Calculated properties

(101)-oriented alpha″-Fe8N surface, film 12.4 angstroms in thickness by PBEsol+DMFT => calculated Eg 0.0 eV
TiTe [P4/nmm], sheet, 1 layer by MS-B86bl => calculated Eg 0.0 eV
In5Ga3Te2Se4S2 [Pm] by GW (G0W0@r²SCAN) => calculated Eg 1.6 eV
silver bismuth fluoride (AgBi2F8) [C2/m], (110) facet, film 3.5 angstroms in thickness by GAM => calculated Eg 0.0 eV
BaLaAu4 intermetallic [P6/mmm] by HSE06 => calculated Eg 0.0 eV
MgPbBr4 [P2/m], sheet, 1 layer by LDA => calculated Eg 2.8 eV
(100)-oriented ZnLiPO4 surface [I-4], film 11.8 angstroms in thickness by HSE06 => calculated Eg 5.7 eV
strontium bismuth oxide (SrBi2O6) [P6_3/mcm], (10-11) facet, film 8.8 angstroms in thickness by rev-vdW-DF2 => calculated Eg 0.9 eV; vs experimental value: bulk SrBi2O6 (P-31m): optical gap 1.93 eV (diffuse reflectance)
Zr2Ta3Ir intermetallic [P6_3/mmc], (10-10) facet, film 14.3 angstroms in thickness by TASK => calculated Eg 0.0 eV
SrCa2MgAu4 intermetallic [R-3m] by HSE06 => calculated Eg 0.0 eV
lead tin sulfide (PbSn2S3) [P-3m1], (11-20) facet, film 4.1 angstroms in thickness by HSE06 => calculated Eg 2.1 eV
titanium antimonide (Ti3Sb) [I4/mcm], (101) facet, film 9.3 angstroms in thickness by HISS => calculated Eg 0.0 eV; vs experimental value: bulk Ti3Sb (Pm-3n): band gap 0 eV (a metal, no gap)